## orthorhombic Hf3Si3N8 [Imm2]
PBE results
computed band-gap energy: 1.36 eV

## hexagonal ZrSiC2 [P63mc], (11-20)-oriented surface, 6.7 Å thick layer
PBEsol results
average distance from each atom to its closest neighbor: 1.905 Å
film thickness (nucleus to nucleus): 5.423 Å
minimum nearest-neighbour distance: 1.804 Å

## rhombohedral YTaMo3W [R3m]
r²SCAN results
remark: doubtful: it includes the strain energy of another functional's geometry
E_form: 0.11 eV/atom

## CaCd2P2 [P-3m1]
PBEsol results
computed maximum bandgap in the neighbourhood of the Fermi energy: 0.851 eV
computed electronic gap between occupied and empty levels: 0.851 eV
observed: band gap = 1.58 eV (powder, photoluminescence)

## SnGe2Si9 [Cm]
PBEsol results
computed band-gap energy: 0.22 eV

## rhombohedral Bi2TeI [R-3m]
r2SCAN+D3(BJ) results
a: 4.381 Å
c lattice constant: 55.31 Å
observed: a = 4.38 Å (XRD)

## tetragonal W2MoGeSi5 [I4mm]
PBEsol results
near-Fermi-level density of states (DOS, window half-width ≈ 0.4 eV): 0.148 states/eV per atom

## Mg3Au, (0001) surface slab, thickness ~8 Å, In replacing the outermost Mg atoms
PBEsol results
workfunction: 3.89 eV

## monoclinic SbAsO5 [C2/c]
PBE results
mass density: 4.695 g/cc
average distance from each atom to its closest neighbor: 1.787 Å
a: 6.852 Å
cell parameter along the b axis: 8.714 Å
c lattice constant: 7.218 Å
conventional unit cell angle β: 114.7 degrees

## monoclinic Mg2SiGeO6 [Cm]
PBEsol results
computed band-gap energy: 3.39 eV

## Cd2SeTe [R3m], neutral Te-on-Cd antisite (next to 3 Se and 1 Te), 28-atom cell, from the pure elements
PBEsol results
formation enthalpy: 2.35 eV

## monoclinic Cd2Sn2AsP3 [C2], Al(Cd) defect, 1 out of 8
r2SCAN+rVV10 results
remark: doubtful: it includes the strain energy of another functional's geometry
substitutional energy: -0.07 eV